Calculated properties

LaFClI in R3m, (0001) plane strained biaxially by -1.5%; PET-MAD-S 1.6+D3(BJ) (machine-learned potential); lowest ω_opt(Γ) (< 0 if imaginary): 78.17 1/cm
Sr₂ZrTiO₆ in C2/m; PBEsol; lowest ω_opt(Γ) (< 0 if imaginary): 60.80 1/cm; mean electronic dielectric constant ε_∞: 5.363; mean long-wavelength refractive index: 2.316
monoclinic Cu2GeS3 in Cc, +0.75% biaxial strain in the (001) plane; r2SCAN; length of lattice vector a: 6.471 angstrom; cell length b: 11.29 angstrom; unit-cell edge length c: 6.420 angstrom; calculated density: 4.437 g/cm^3; mean nearest-neighbour (NN) spacing: 2.255 angstrom; smallest first-neighbour distance of germanium: 2.217 angstrom [lab value: Cu2GeS3 (Cc): a = 6.44, b = 11.32, c = 6.43 Å (on the paper's own axes); unstrained Cu2GeS3 (Cc): density 4.36 g/cm³]
In₂BiS in R3̄m; HSE06 (remark: doubtful: it relaxed to a cell whose proportions differ from the given one's by over 8%); incompressibility: 54 GPa